Simulation summary

SiGa (I-4m2) was studied in PBE, where its atomic volume equals 17.4 Å3/atom. Ho4Pt5Ni2Si2 (Pbam) was studied in PBE, where its atomic volume equals 17.7 Å3/atom. Within revPBE, Ge2SiC (P3m1) (external pressure of 1 GPa) is found to have a mean density of states in a window of roughly ±0.2 eV centred on E_F of 0.417 states/eV per atom and a Fermi velocity averaged over the Fermi surface of 6.337 10⁵ m/s. ordered In0.6Ga0.4As (R3m) (biaxially strained by +0.8% in the (11-20) plane) was studied in LDA, where its strain energy per atom equals 1.216 meV atom⁻¹ and its mean in-plane stress σ_∥ (positive = tensile) equals 0.968 GPa. GeSc2SeTe3 (Imm2) (+3% uniaxial strain along [001], other dimensions held) was studied in PBEsol, where its average nearest-neighbor distance equals 2.787 Å, its smallest first-neighbour distance of selenium equals 2.682 Å and its longest Se–X distance (X = first-shell neighbor) equals 2.862 Å. ordered Ta0.5Nb0.5WSi4 (Cmm2) (ordering with Cmm2 symmetry, 25% of pairs unlike) was studied in PBEsol, where its theoretical density equals 8.607 g/cm3, its average nearest-neighbor distance equals 2.630 Å, its lattice parameter a equals 4.577 Å, its unit cell dimension b equals 7.986 Å and its c-axis length equals 18.29 Å. Within r²SCAN, ScN (P63/mmc) (started as P-3m1) is found to have a mean density of states in a window of roughly ±0.2 eV centred on E_F of 0.037 states/eV per atom. Within PBE, Hf2ZrAl (Pmm2) (-1.6% biaxial strain in the (010) plane) is found to have a mean density of states in a window of roughly ±0.2 eV centred on E_F of 0.859 states/eV per atom, a Fermi velocity averaged over the Fermi surface of 2.639 10⁵ m/s, a strain energy per atom of 5.898 meV atom⁻¹ and a mean in-plane stress σ_∥ (positive = tensile) of -2.896 GPa. ZnPtF6 (R-3) (+1% uniaxial deformation along [11-20], cell otherwise fixed) was studied in WC (remark: doubtful), where its electron effective mass m* equals 3.26 mₑ. Ga2B4N3P3 (Amm2) was studied in PET-OMAD-S+D3(BJ) (machine-learned potential), where its lowest zone-center optical phonon frequency (negative if imaginary) equals -142.4 1/cm. AuScO2 (P4/mmm) (in the unit cell of AuAlO2) was studied in r²SCAN, where its mean density of states in a window of roughly ±0.2 eV centred on E_F equals 0.493 states/eV per atom and its Fermi velocity averaged over the Fermi surface equals 2.258 10⁵ m/s. Within PBE, CdZnSSe (Pmm2) (+1.6% uniaxial strain along [001]) is found to have a lattice parameter a of 4.050 Å, a unit cell dimension b of 4.097 Å, a c-axis length of 5.979 Å, a theoretical density of 4.834 g/cm3, an average nearest-neighbor distance of 2.465 Å and a smallest first-neighbour distance of selenium of 2.489 Å. Hg2BiCl (R3m) (external pressure of 0.5 GPa) was studied in PBE, where its relative volume change equals -2.646 %. Within PET-OMat-S (machine-learned potential), InGaAlSb3 (P3m1) is found to have an atomic volume of 32.2 Å3/atom. TaMoS4 (P-6m2) was studied in PBE+D3(BJ), where its mean density of states in a window of roughly ±0.2 eV centred on E_F equals 0.387 states/eV per atom. Within r2SCANh, GeScSbSe4 (I-4m2) is found to have a calculated direct band gap of 0.416 eV. Within PBEsol, TiNbSi2 (Pmm2) is found to have an E_f of -0.52 eV per atom. Ga4Cl7 (R-3m) (external pressure of 4 GPa) was studied in PBEsol, where its electron effective mass m* equals 0.48 mₑ. cubic barium fluoride (Fm-3m) was studied in HSE06@PBE, where its calculated VBM–CBM gap equals 8.72 eV. Experimentally, it has a band gap of 10.6 eV. berlinite (aluminium phosphate) (P3121) (biaxially strained by +1.6% in the (0001) plane) was studied in PBEsol, where its strain energy per atom equals 0.742 meV atom⁻¹ and its mean in-plane stress σ_∥ (positive = tensile) equals 0.941 GPa. Within PET-MAD-S 1.6 (machine-learned potential), ordered In0.5Al0.5As0.25P0.25Sb0.5 (Pmm2) (-3% axial strain in the [100] direction) is found to have an atomic volume of 27.6 Å3/atom. Within PBE+D3(BJ), HfO2 (P-3m1) (+5.4% shear strain between [11-20] and [0001]) (remark: without LO-TO splitting) is found to have a maximum zone-center phonon frequency (no LO-TO splitting) of 556 1/cm. In the lab, unstrained HfO2 (P21/c) shows a highest zone-centre phonon of 773 cm⁻¹ (Raman scattering). AlMo (Cmmm) (in the unit cell of TiMo) was studied in r²SCAN, where its Fermi velocity averaged over the Fermi surface equals 5.366 10⁵ m/s. Within r²SCAN, RbW2O6 (Fm-3m) (biaxially strained by +3% in the (001) plane) is found to have a calculated VBM–CBM gap of 0.00 eV.